DFT results

PtSn4-type IrSn4, (110) face, 8.5 Å thick layer | DFT-PBE | γ_surf: 0.7 J/m^2
BC8 germanium, (110) face, 7.3-Å-thick slab passivated with hydrogen | DFT (LDA) | calculated Eg (direct): 0.598 eV
shandite-type Ni3Sn2S2 [R-3m], Cl substituting for S, 1 in 8 | DFT-PBEsol (remark: doubtful) | density of states N(E) averaged over approximately EF ± 0.4 eV: 0.452 states/eV per atom
Sr2PdPt3 [R-3m] | PET-OMat-S (machine-learned potential) | cell volume per atom: 20 Å3/atom
Zr4Ni3PdSn4 [P-43m] | DFT-PBE (remark: doubtful: the gap is so narrow that the bands may be inverted) | CBM effective mass: 0.52 m0
ordered Pb2Si0.5Ge0.5 [P4/mmm], (101) face, 16.6 Å thick layer | PW91 (remark: doubtful: it includes the strain energy of another functional's geometry) | γ_surf: 0.4 J/m^2
sulvanite-type Cu3TaSe4 [P-43m], neutral Se vacancy, 32-atom cell, from the pure elements | TPSS (remark: doubtful: it includes the strain energy of another functional's geometry) | ΔEf: 3.7 eV
AsP3Nb4O16 [P1] | SevenNet-0 (machine-learned potential) | cell volume per atom: 14 Å3/atom
ordered InGa0.5Al0.5O3 [P-6m2], neutral Al self-interstitial (Al_i), 30 atoms per supercell, pure elements as reference | MACE-MPA-0 (machine-learned potential) | ΔEf: 0.8 eV
ordered In0.5Al0.5N [I-42d], (110) face, 4.9 Å thick layer | DFT-HSE06 | conduction band minimum below the vacuum level: 3.9 eV
Ga4P3As [Amm2] | DFT-PBE | calculated largest gap near EF: 1.108 eV | calculated HOMO-LUMO gap: 1.108 eV; vs measured: GaP0.75As0.25 (alloy, F-43m): band gap = 2.12 eV (300 K, indirect, single-crystal epitaxial film, optical measurement)
monoclinic ZrO2 [P21/c], (001) surface, 10.4 Å film | HSE06@PBE | conduction band minimum below the vacuum level: 2.8 eV; vs measured: ZrO2 (phase not stated): electron affinity = 2.5 eV
CaGe, (001) film, about 8 Å thick, with Gd for the outermost Ca | PBEsol+U | maximum spin magnetic moment on a single atom: 6.977 Bohr magnetons
hexagonal hafnium diboride, (11-20) face, 10.9 Å thick layer | DFT-r2SCAN | workfunction: 4.4 eV; vs measured: HfB2 (P6/mmm): work function = 3.5 eV (thermionic emission)
CdFeBr4 [C2/m], 2D form, 1L | rVV10 | workfunction: 5.6 eV
B2 ZrRu [Pm-3m], (110) face, 18.3 Å thick layer | DFT-PBEsol | calculated VBM–CBM gap: 0.0 eV
ordered Cd0.2Hg0.8Te [F222], Ag on the Hg site (AgHg) (site 1 of 2), site fraction 1/12 | DFT-PBEsol | substitution energy: 0.6 eV
vacancy-ordered double perovskite cesium hexaiodostannate(IV), (111) face, 13.9 Å thick layer | PBE0@PBE | calculated VBM–CBM gap: 1.9 eV
BiSbSeTe2 [P21/m] | PBE+D3(BJ) | lattice parameter along the a axis: 7.386 Å | unit-cell parameter b: 4.261 Å | c-axis length: 10.15 Å | mass per unit volume: 7.128 g/cm3 | mean nearest-neighbour distance: 2.902 Å | conventional unit-cell parameter β: 104.1 degrees
α-diplatinum silicide, (101) face, 13.1 Å thick layer | rev-vdW-DF2 | γ_surf: 1.6 J/m^2
ordered NbAs0.5P0.5 [Imm2] | PW91 (remark: doubtful: it includes the strain energy of another functional's geometry) | E_f: -0.9 eV atom⁻¹
face-centered cubic copper | WC | density of states N(E) averaged over approximately EF ± 0.4 eV: 0.339 states/eV per atom
ordered Ba0.5Sr0.5NbO3 [P4/mmm], neutral vacant Nb site (VNb), 30 atoms per supercell, pure elements as reference | DFT-PBEsol | ΔEf: 2.8 eV
MgHg2 [C2/m], (001) face, 13.5 Å thick layer | DFT-r2SCAN | density of states N(E) averaged over approximately EF ± 0.2 eV: 0.338 states/eV per atom
CdHg2S3 [Cmc21] | DFT-r2SCAN | calculated VBM–CBM gap: 0.4 eV
fergusonite yttrium orthoniobate | PBE0@PBE | calculated largest gap near EF: 6.345 eV | calculated HOMO-LUMO gap: 6.345 eV; vs measured: band gap = 4.1 eV
Si8GeCSn6 [Amm2] | DFT-PBEsol (remark: doubtful: it includes the strain energy of another functional's geometry) | enthalpy of mixing ΔH_mix from the Pmm2 end members Si4GeSn3 and Si4CSn3: -7.474 meV atom⁻¹
Au2O3 [Fdd2] | DFT-r2SCAN | lattice parameter along the a axis: 10.56 Å | unit-cell parameter b: 12.89 Å | c-axis length: 3.902 Å; vs measured: a = 10.52, b = 12.827, c = 3.838 Å (diffraction, on the paper's own axes)
Al6PAs2Sb3 [Pm], neutral vacant As site (VAs) (site 1 of 2), 48 atoms/cell | optB86b-vdW (remark: doubtful) | total spin moment ms of the cell: 0.246 Bohr magnetons | maximum spin magnetic moment on a single atom: 0.014 Bohr magnetons
ordered HfS0.5Se1.5 [P-3m1], 2D form, 1L | PET-OMat-S+D3(BJ) (machine-learned potential) | cleavage energy: 0.4 J/m^2
SnAl2 [P6222], (0001) face, 13.0 Å thick layer | r²SCAN+SOC | density of states N(E) averaged over approximately EF ± 0.2 eV: 0.439 states/eV per atom
InSbSTe2 [R3m], As substituting for Te (6-fold site), 1 in 14 | PBE+D3(BJ) | substitution energy: 0.8 eV